Sr3SiO5 (space group P4/ncc), Ca-for-Sr substitution (6-fold site), substitution level 1/12 by r2SCAN+D3(BJ) -> computed widest gap in the density of states around EF 4.767 eV, computed ε(lowest unoccupied) − ε(highest occupied) 4.767 eV
hexagonal Mg3BN3, Y-for-Mg substitution (3-fold site), substitution level 1/24 by AM05 -> computed widest gap in the density of states around EF 1.002 eV, computed ε(lowest unoccupied) − ε(highest occupied) 0.000 eV
half-Heusler TiPtGe (space group F-43m), Cr-for-Ge substitution, substitution level 1/8 by hybrid DFT (HSE06) -> computed widest gap in the density of states around EF 0.342 eV, computed ε(lowest unoccupied) − ε(highest occupied) 0.342 eV, net spin magnetic moment per cell 2 μB, maximum atom-resolved spin moment 3.455 μB
MgHgSe2 (space group P21/m), neutral Hg interstitial, 32-atom cell by evGW0@r2SCAN -> computed widest gap in the density of states around EF 0.902 eV, computed ε(lowest unoccupied) − ε(highest occupied) 0.902 eV
AgNCO (space group R-3), S substituting for O, 1 in 6 by hybrid DFT (HSE06) -> computed widest gap in the density of states around EF 3.257 eV, computed ε(lowest unoccupied) − ε(highest occupied) 3.257 eV
BN (space group F-43m), As-for-B substitution, substitution level 1/27 by DD-PBE0 -> computed widest gap in the density of states around EF 4.207 eV; vs measured: undoped BN (zincblende, F-43m): band gap = 6.4 eV (300 K)
tetragonal SrTiO3, F-for-O substitution (6-fold site), doped with 16.7% fluorine by hybrid DFT (HSE06) (remark: doubtful: a missing or small moment may come from starting with too little spin, or none) -> computed widest gap in the density of states around EF 3.425 eV; vs measured: undoped SrTiO3 (perovskite, I4/mcm): band gap = 3.26 eV (single crystal, 3 K, optical absorption)
SiSe2 (space group P2_1/c), Sb-for-Se substitution (site 2 of 4), substitution level 1/16 by r2SCAN+D3(BJ) -> computed widest gap in the density of states around EF 0.995 eV, computed ε(lowest unoccupied) − ε(highest occupied) 0.842 eV; vs measured: undoped SiSe2 (phase not stated): band gap = 2.4 eV
BaTiO3 (space group C2/m), neutral H interstitial, 30-atom cell by hybrid DFT (HSE06) (remark: doubtful: the cell isn't fully relaxed) -> computed widest gap in the density of states around EF 3.582 eV, computed ε(lowest unoccupied) − ε(highest occupied) 1.944 eV, net spin magnetic moment per cell 1 μB, maximum atom-resolved spin moment 0.661 μB; vs measured: undoped BaTiO3 (perovskite, P4mm): band gap = 3.3 eV (approximate)
GaAl6N3P4 (space group R3m), neutral P on the N site (next to 3 Al and 1 Ga), 42-atom supercell by hybrid DFT (HSE06) -> computed widest gap in the density of states around EF 0.423 eV, computed ε(lowest unoccupied) − ε(highest occupied) 0.423 eV
Ba3Ti2PbO9 (space group Amm2), neutral Ba vacancy (site 2 of 2), 30-atom cell by HISS -> computed widest gap in the density of states around EF 0.806 eV, computed ε(lowest unoccupied) − ε(highest occupied) 0.420 eV, net spin magnetic moment per cell 2 μB, maximum atom-resolved spin moment 0.755 μB
KTaO3 (space group C2/c), Ba substituting for K, 1 in 8 by hybrid DFT (HSE06) -> computed widest gap in the density of states around EF 3.584 eV, computed ε(lowest unoccupied) − ε(highest occupied) 1.535 eV, net spin magnetic moment per cell 1 μB, maximum atom-resolved spin moment 0.216 μB; vs measured: undoped KTaO3 (Pm-3m): band gap = 3.5 eV (powder, diffuse reflectance)